Calculated properties

compound	space group	case	measured	functional	volume [Å³/atom]
delafossite CuScO2	R-3m	under biaxial strain of +1.5% in the (11-20) plane	unstrained CuScO2 (R-3m): volume = 12.75 Å³/atom (diffraction)	DFT-PBEsol	12.8
PbHgSnS3	P3m1	-	-	PET-OMAD-S (machine-learned potential)	23.0
SnFe2BaO6	P4/mmm	-	-	MACE-MPA-0 (machine-learned potential)	12.5
TaBi2NaO6	R3	R3 ordering, 46% unlike pairs	-	DFT-PBEsol	14.4
BaAu2Ge	P63/mmc	-	-	DFT-HSE06	26.2
Bi4Te3S3	Cm	-	-	rev-vdW-DF2	30.8
In2GeS4	I-4m2	external pressure of 8 GPa	-	DFT-PBEsol	19.0
Al3P2As	Immm	-	-	mBEEF	16.5